C6Si5Sn (P3m1), +0.75% (0001) biaxial strain by DFT-PBE -> calculated smallest direct gap 2.467 eV
rhombohedral BiI3 (R-3) by DFT (LDA) -> calculated smallest direct gap 2.264 eV; vs observed: smallest direct gap 1.96 eV (single crystal, spectroscopic ellipsometry)
Al3Ga3In2N8 (Pm), ordering with Pm symmetry, 67% of pairs unlike by HSE06@PBE -> calculated smallest direct gap 2.229 eV
Br2Cd, nanosheet by HSE06@PBE -> calculated smallest direct gap 4.289 eV
O3PbTi (Pm-3m), in the unit cell of PbSnO3 by DFT (LDA) -> calculated smallest direct gap 1.589 eV
C2Na2Pd (P-3m1), -1% (0001) biaxial strain by DFT-PBE -> calculated smallest direct gap 0.919 eV; vs observed: unstrained C2Na2Pd (P-3m1): smallest direct gap 2.09 eV (powder, diffuse reflectance)
AgCl6InRb2 double perovskite by DFT (LDA) -> calculated smallest direct gap 0.672 eV
8H-CSi, +0.8% (0001) biaxial strain by PBE+D3 -> calculated smallest direct gap 2.852 eV; vs observed: unstrained CSi (3C, F-43m): smallest direct gap 6.0 eV (298 K)
Al2InSb3 (P3m1), uniaxially strained by +1% along [1-100] by PBE0 -> calculated smallest direct gap 1.683 eV
O4SiZr (Cmmm) by HSEsol -> calculated smallest direct gap 2.954 eV
2H-S2Sn (P-3m1) by HSE06@PBE -> calculated smallest direct gap 2.592 eV; vs observed: smallest direct gap 2.88 eV (CdI2 type (C6), direct transition, optical absorption)
C2HfSi (R3m) by rSCAN -> calculated smallest direct gap 1.575 eV
In2AlSb3 (I-4m2), -0.5% biaxial strain in the (001) plane by DFT (r2SCAN) -> calculated smallest direct gap 0.619 eV
GeSb2Se4, nanosheet, under an in-plane biaxial strain of -0.75% by HSE06@PBE -> calculated smallest direct gap 0.800 eV
MgO6Sc2Si (P-6m2) by hybrid DFT (HSE06) -> calculated smallest direct gap 3.368 eV
AsKMn (P4/nmm) by DFT-PBEsol -> calculated smallest direct gap 0.405 eV
zinc-blende SZn (F-43m), +1% (111) biaxial strain, out-of-plane dimension fixed by DFT (LDA) -> calculated smallest direct gap 2.253 eV; vs observed: unstrained SZn (β, F-43m): band gap 3.6 eV (0 K)
ordered Cd0.5Hg0.5S (P3m1), -3.6% (10-10) biaxial strain by HSE06@PBE -> calculated smallest direct gap 1.086 eV
Bi4Te3Se3, sheet by PBE0@PBE -> calculated smallest direct gap 2.362 eV
ordered In0.2Ga0.8As (R3m) by revPBE (remark: doubtful: the gap is so narrow that the bands may be crossed or inverted) -> calculated smallest direct gap 0.096 eV; vs observed: In0.2Ga0.8As (alloy, F-43m): band gap 1.13 eV (film, 300 K, direct, epitaxial single crystal on (100) GaAs, n = 1e17 to 1e18 cm-3, electroreflectance)
Bi4GeTe7 (P-3m1) by PBE0@PBE -> calculated smallest direct gap 1.146 eV; vs observed: band gap 0.21 eV (electrical resistivity)
CdMg2O8Zn5 (Cm), -0.5% (001) biaxial strain by DFT (r2SCAN) -> calculated smallest direct gap 1.324 eV
cubic HfO2 by HSE06@PBE -> calculated smallest direct gap 5.625 eV; vs observed: HfO2 (phase not stated): smallest direct gap 5.9 eV
BaTe2 (I4/mcm), +2% (001) biaxial strain, out-of-plane dimension fixed by PBE0 -> calculated smallest direct gap 2.675 eV
GeN4Si2 (Imma), -1.6% (001) biaxial strain by PBE+D3 -> calculated smallest direct gap 1.782 eV
ordered Al0.5Ga1.5O3 (Cm) by HSE06@PBE -> calculated smallest direct gap 4.525 eV; vs observed: Al0.5Ga1.5O3 (alloy, monoclinic beta, C2/m): band gap 5.15 eV (film, XPS energy loss onset)
BaCl3Li (Pm-3m) by GW (G0W0 from PBE) -> calculated smallest direct gap 6.595 eV
BiLi2NbO6 (R3), uniaxially strained by +2% along [0001] by DFT-PBE -> calculated smallest direct gap 1.795 eV
AsO8PY2 (I-42d) by r2SCAN+rVV10 -> calculated smallest direct gap 4.873 eV
O2Ti (P42/nmc), in the unit cell of HfO2 by DFT (LDA) -> calculated smallest direct gap 2.081 eV; vs observed: unstrained O2Ti (anatase, I41/amd): smallest direct gap 3.5 eV
Br4Cs2Zn (Pnma) by DFT (r2SCAN) -> calculated smallest direct gap 4.532 eV
BiSb3Se3Te3 (R3m) by PBE0 -> calculated smallest direct gap 0.932 eV